Calculated properties

| compound | space group | case | theory | result | experiment |
|---|---|---|---|---|---|
| monoclinic AsC$_{2}$Th$_{2}$ | C2/c, monoclinic | - | r2SCAN meta-GGA | net moment 0.00 μB/atom | - |
| hexagonal GdInZn (10$\bar{1}$2) | P6$_{3}$/mmc, hexagonal | - | r2SCAN meta-GGA | work function 3.66 eV | - |
| orthorhombic HfMoNb$_{2}$ | Immm, orthorhombic | - | r2SCAN meta-GGA | net moment 0.00 μB/atom | - |
| Ti6PtIn | Pm-3 | (100) surface | r2SCAN meta-GGA | surface energy 1.88 J/m2 | - |
| orthorhombic Br$_{5}$LaTl$_{2}$ | Pnma, orthorhombic | - | GW (G0W0 from HSE06) | computed band gap 5.28 eV | - |
| monoclinic CsSb$_{5}$Te$_{8}$ | C2/m, monoclinic | - | r2SCAN+rVV10 | density 5.81 g/cm³; energy above competing phases 20 meV/atom; cohesive energy 2.74 eV/atom | - |
| monoclinic Ba$_{3}$Ca$_{2}$N$_{6}$Si$_{2}$ | C2/c, monoclinic | - | diffusion Monte Carlo on cohesion (with LDA's fixed nodes) | cohesive energy by diffusion Monte Carlo 4.87 eV per atom | - |
| orthorhombic GaLiO$_{2}$ | Pna2$_{1}$, orthorhombic | - | r2SCAN meta-GGA | bulk modulus 95 GPa | - |
| tetragonal Fe$_{3}$Ir$_{4}$ | I4/mmm, tetragonal | - | r2SCAN meta-GGA | bulk modulus 255 GPa | - |
| monoclinic PSbSnZn (31$\bar{1}$) | Cc, monoclinic | - | r2SCAN+rVV10 | surface energy 0.75 J/m2 | - |
| Zn3Te2S | P3m1 | - | HSE06 hybrid DFT | computed band gap 1.37 eV | - |
| monoclinic MnNb$_{8}$ | C2/m, monoclinic | - | r2SCAN meta-GGA | net moment 0.00 μB/atom | - |
| rhombohedral IrO$_{12}$Sc$_{6}$ (0001) | R$\bar{3}$, rhombohedral | - | r2SCAN meta-GGA | ionization energy 6.31 eV | - |
| Heusler Fe$_{2}$SiV | - | - | r2SCAN meta-GGA | bulk modulus 208 GPa | - |
| orthorhombic Cd$_{3}$KRh | Imma, orthorhombic | - | r2SCAN meta-GGA | energy of formation -0.13 eV/atom | - |
| chalcopyrite AlCuS$_{2}$ | - | - | r2SCAN+rVV10 | volume 18.2 Å³/atom | volume = 18.57 Å³/atom (diffraction) |
| monoclinic BiInS$_{2}$Se | P2$_{1}$/m, monoclinic | - | r2SCAN meta-GGA | shear modulus 15 GPa; Young's modulus 39 GPa | - |
| monoclinic P$_{6}$Si$_{4}$Sr$_{3}$ | P2$_{1}$/m, monoclinic | - | r2SCAN meta-GGA | volume 22.6 Å³/atom | - |
| monoclinic MoO$_{2}$Sc | C2/c, monoclinic | - | r2SCAN+U | energy of formation -2.59 eV/atom | - |
| monoclinic Al$_{3}$Cr$_{3}$Li$_{4}$O$_{16}$Sb$_{2}$ | Cm, monoclinic | - | r2SCAN+U | net moment 0.00 μB/atom | - |
| tetragonal HfNi$_{4}$P$_{2}$ | P4$_{2}$/mnm, tetragonal | - | PBEsol+DMFT at 600 K with a fixed double counting, paramagnetic | paramagnet's gap by DMFT 0.0 eV; mass enhancement by DMFT 1.30; electronic heat capacity coefficient γ by DMFT, per formula unit 18.4 mJ/(mol K²); largest instantaneous local moment along one axis by DMFT 0.99 μB; paramagnet's largest lasting local moment along one axis by DMFT 0.07 μB | - |
| orthorhombic GaNi$_{3}$Sc$_{3}$ (112) | Cmcm, orthorhombic | nonmagnetic calculation | r2SCAN meta-GGA | work function 3.67 eV | - |
| rock-salt NSc | - | - | r2SCAN meta-GGA | computed least direct gap 1.29 eV | smallest direct gap = 2.1 eV (rock-salt) |
| fluorite-type F$_{2}$Mn | - | - | r2SCAN+U | largest atomic moment 4.40 μB; magnetisation 0.00 T; lead of parallel spins over the best other order -7 meV per magnetic atom | F2Mn (rutile, P42/mnm): ordered moment = 4.98 μB (for Mn, extrapolated to 0 K) |